PBEsol run on MnNi6Ga in P-6m2, #187 finished: formation energy = -0.17 eV/atom
r2SCAN run on ZrAgGa in P63/mmc, #194 finished: formation energy = -0.33 eV/atom
PET-OMat-S (machine-learned potential) run on Fe2Co3Cu3 in P-4m2, #115 finished: formation energy = 0.10 eV/atom
r2SCAN run on Li2AgAsSeS3 in Cm, #8, (100) plane strained biaxially by +1.2% finished: elastic strain energy = 1.294 meV/atom, mean in-plane stress (negative in compression) = 0.791 GPa
PBEsol run on BeHg2SSe2 in Cmc21, #36 finished: formation energy = -0.41 eV/atom
HSE06 run on SnB2VO6 in R-3, #148, uniaxially strained by -1.6% along [0001] finished: average lateral strain = 0.330 %
HISS+SOC run on NbV2Sb in Ama2, #40 finished: cell volume per atom = 15.8 A^3/atom
rev-vdW-DF2 run on LaHBrI in P-3m1, #164 finished: formation energy = -1.70 eV/atom
r2SCAN run on Sr2Zn3Ga4Si in P-4m2, #115, (001) plane strained biaxially by +1.6% finished: mean in-plane stress (negative in compression) = 1.628 GPa
SOGGA run on Z phase (NbCrN), (100) plane strained biaxially by +1.6% finished: cell volume per atom = 11.0 A^3/atom; vs measured: unstrained NbCrN (P4/nmm): volume 11.36 Å³/atom (diffraction)
SevenNet-0 (machine-learned potential) run on Pt2Ni3Pb4 in P3m1, #156, under biaxial strain of -2.25% in the (0001) plane, other dimensions fixed finished: elastic strain energy = 14.63 meV/atom, mean in-plane stress (negative in compression) = -5.604 GPa
rev-vdW-DF2 run on TaS2 in R-3m, at 1.5 GPa finished: calculated bandgap = 0.00 eV